According to DFT (r2SCAN), rhombohedral Hf<sub>2</sub>TaCo<sub>9</sub> (space group R-3m, #166) (+1.5% (0001) biaxial strain) has an electronic DOS in a window of about ±0.4 eV centered on the Fermi energy of 1.373 states/eV per atom, an elastic strain energy of 7.586 meV per atom and an average in-plane normal stress (+ tensile, − compressive) of 6.483 GPa.
At the hybrid DFT (HSE06) level, rhombohedral Ag<sub>3</sub>AuSe<sub>2</sub> (space group R32, #155) shows a calculated direct gap E<sub>g</sub>,dir of 1.220 eV. Measurements on Ag3AuSe2 (I4132) find a band gap of 0.9 eV (powder, diffuse reflectance).
At the hybrid DFT (HSE06) level, rhombohedral CsRb<sub>2</sub>Ag<sub>3</sub>As<sub>2</sub> (space group R-3m, #166) (-4.5% (0001) biaxial strain) shows a calculated direct gap E<sub>g</sub>,dir of 1.763 eV, a directional harmonic mean hole mass ⟨1/m<sub>h</sub>*⟩⁻¹ of 0.590 m_e, an elastic strain energy of 15.05 meV per atom and an average in-plane normal stress (+ tensile, − compressive) of -1.842 GPa.
At the evGW0@PBEsol level, tetragonal Cs<sub>2</sub>TaOI<sub>5</sub> (space group I4mm, #107) shows a calculated direct gap E<sub>g</sub>,dir of 3.388 eV.